First-principles data

HSE06+D3 run on YClBr₂ (C2/m), +1.5% isotropic strain within the (001) plane finished: lattice constant a = 7.263 Å, lattice constant b = 12.23 Å, lattice constant c = 6.915 Å, density = 3.263 g/cm³, mean distance to the nearest neighbour = 2.725 Å, shortest distance from Y to its first shell of neighbours = 2.647 Å
GGA-PBEsol run on AuGeAs (P3m1) finished: computed band gap = 0.00 eV
HSE run on CuCeGe (P6₃/mmc), under biaxial strain of +1.6% in the (0001) plane, other dimensions fixed finished: density of states within about 0.2 eV of the Fermi level = 0.121 states/eV per atom, spin polarisation near the Fermi level = 42.82 %, largest spin moment on one atom = 1.002 μB, energy relative to the unstrained cell = 7.446 meV/atom, mean in-plane stress, positive in tension = 3.329 GPa [lab value: unstrained CuCeGe (P63/mmc): ordered moment = 1.11 μB (for Ce, 1.5 K, neutron powder diffraction)]
HSE run on zinc selenide (I4/m) finished: energy of formation = -0.76 eV per atom [lab value: ZnSe (F-43m): formation enthalpy = -39.9 kcal/mol]
r²SCAN run on Ti₃ZrSb₂P₂ (P3m1) finished: volume = 18.8 Å³ per atom
HSE run on Mo5Al (Cmmm) finished: energy of formation = 0.01 eV per atom
HSE run on Al₃GaAu₄ (P4/mmm) (remark: doubtful: it includes the strain energy of another functional's geometry) finished: energy of formation = -0.18 eV per atom
GGA-PBEsol run on Al₃Mo (P6₃/mmc) (remark: doubtful: the cell is unstable against strain in DFT) finished: elastic constant C11 = 42.79 GPa, elastic constant C12 = 318.1 GPa, elastic constant C13 = 78.52 GPa, elastic constant C33 = 248.4 GPa, elastic constant C44 = 54.88 GPa
PET-OMAD-S (machine-learned potential) run on Ge2STe (R-3m) finished: lowest optical phonon at the zone centre (negative if imaginary) = -93.23 cm⁻¹
LDA run on VCdCu₂S₂Se₂ (Fmm2) finished: computed band gap = 0.00 eV
r²SCAN-L run on PdV₂ (P4/nmm) finished: volume = 14.0 Å³ per atom
r²SCAN run on AuAsTe₄ (C2/m), external pressure of 4.5 GPa finished: lowest optical phonon at the zone centre (negative if imaginary) = 54.52 cm⁻¹